| crystal | symmetry | system | observed | method | remark | result |
|---|---|---|---|---|---|---|
| orthorhombic Ag2CoCu | Pmm2 | - | - | hybrid DFT (HSE06) | doubtful: the run may have ended in a false, metastable or unconverged electronic or spin state | largest spin moment on one atom 2.453 μB |
| cubic Ba2InO6Os | Fm-3m | - | - | DFT (PBEsol) | not the ground state | largest spin moment on one atom 1.485 μB |
| rhombohedral In8O19PZn8 | R3m | - | - | PBEsol+U | doubtful: the moment doesn't fit the electron count, so bands are partly filled on this k-mesh | largest spin moment on one atom 0.211 μB |
| orthorhombic Ca3MnN3 | Cmcm | - | - | DFT (r2SCAN) | - | largest spin moment on one atom 1.664 μB |
| monoclinic BiO6Pb2Ru | P21/c | (001) facet, 16.6 Å thin film | - | DFT (r2SCAN) | not the ground state | largest spin moment on one atom 1.648 μB |
| orthorhombic MnO4Se | Cmcm | - | ordered moment 4.76 μB (α, NiSO4 type, for Mn, 5 K, neutron diffraction) | DFT (PBEsol) | - | largest spin moment on one atom 4.002 μB |
| post-perovskite GeMgO3 | - | C_O center (4-fold site), 1 out of 30 | - | hybrid DFT (HSE06) | doubtful: two programs disagree under PBEsol | largest spin moment on one atom 1.085 μB |
| triclinic Mg11S18SbZn6 | P1 | - | - | DFT (PBEsol) | - | largest spin moment on one atom 0.295 μB |
| CaMgO2 | - | thin film exposing the (010) face, around 9 angstroms thick, outermost magnesium swapped out for copper | - | DFT (r2SCAN) | - | largest spin moment on one atom 0.615 μB |
| K2TiF5 | Immm | (100) surface, 9.9 Å film | - | DFT (PBEsol) | - | largest spin moment on one atom 0.811 μB |
| beta-cristobalite O2Si | I-42d | Ir_Si center, 1 out of 16 | - | DFT (PBEsol) | doubtful | largest spin moment on one atom 1.363 μB |
| cubic H6K2Mn | Fm-3m | (110) facet, 5.7 Å thin film | - | DFT-LDA | - | largest spin moment on one atom 3.349 μB |
| triclinic CuF12V2 | P-1 | - | - | r²SCAN+D3(BJ) | - | largest spin moment on one atom 0.795 μB |
| U2PN2 | I4/mmm | - | U2PN2 (P-3m1): ordered moment 1.7 μB (for U, 4 K, neutron diffraction) | PBEsol+SOC | doubtful | largest spin moment on one atom 0.687 μB; largest orbital moment on one atom, in size 0.496 μB |
| LiMnF4 | P21/c | (010) surface, 11.6 Å film | - | DFT (r2SCAN) | - | largest spin moment on one atom 3.433 μB |
| orthorhombic Gd3O7Ta | C2221 | - | - | DFT (PBEsol) | - | largest spin moment on one atom 6.868 μB |
| trigonal Cs2F6Fe | P-3m1 | - | - | hybrid DFT (HSE06) | - | largest spin moment on one atom 1.996 μB |
| monoclinic RbSe2Ti | C2/c | (001) facet, 11.0 Å thin film | - | DFT (PBEsol) | - | largest spin moment on one atom 0.789 μB |
| monoclinic CuMg5O6 | C2/m | Ag_Cu center, 1 out of 4 | - | PBEsol+SOC | doubtful: the run may have ended in a false, metastable or unconverged electronic or spin state | largest spin moment on one atom 0.562 μB; largest orbital moment on one atom, in size 0.039 μB |
| monoclinic Ba2IrO6Sr | C2/m | - | - | hybrid DFT (HSE06) | - | largest spin moment on one atom 1.717 μB |
| monoclinic Pt3Se5Te5V2 | Cm | freestanding sheet, 1-layer | - | HISS | - | largest spin moment on one atom 1.510 μB |
| CdCl2-type CoCl2 | R-3m | sheet, 3 layers | - | rev-vdW-DF2 | - | largest spin moment on one atom 2.482 μB |
| sinoite (N2OSi2) | - | Mo_Si center, 1 out of 24 | - | hybrid DFT (HSE06) | doubtful: two programs disagree under PBEsol | largest spin moment on one atom 1.065 μB |
| triclinic AgCN4H4 | P-1 | v_H[0] center (site 4 of 4), calculated in a cell of 40 atoms | - | rVV10 | doubtful: differences from other cells or methods may come from unequal k-meshes, smearings or other settings | largest spin moment on one atom 0.188 μB |
| BaTiO3 | Amm2 | Cd substituting for Ti, 25% Cd | - | SCAN+rVV10 | - | largest spin moment on one atom 0.188 μB |
| wolframite-type MgMoO4 | - | Si_O center (next to 1 Mg and 2 Mo), 1 out of 16 | - | DFT (r2SCAN) | doubtful: two programs disagree under PBEsol | largest spin moment on one atom 0.446 μB |
| orthorhombic K2Ni3S4 | Fddd | (010) facet, 5.0 Å thin film | - | DFT (r2SCAN) | - | largest spin moment on one atom 0.781 μB |
| monoclinic Al2O7V2 | C2/c | (001) facet, 4.8 Å thin film | - | HISS | - | largest spin moment on one atom 0.819 μB |
| InCrO3 | R-3 | (10-11) surface, 8.6 Å film | - | r²SCAN+rVV10 | - | largest spin moment on one atom 2.470 μB |
| monoclinic S2Se2VZr | P2/m | freestanding sheet, 1-layer | - | HSE12 | - | largest spin moment on one atom 1.700 μB |
| Li2HfF6 | P-31m | neutral H interstitial, 27-atom cell | - | TM | doubtful: the cell's symmetry or starting geometry may have kept it from a lower structure | largest spin moment on one atom 0.290 μB |
| monoclinic GdNbO4 | C2/c | - | - | DFT (r2SCAN) | - | largest spin moment on one atom 6.750 μB |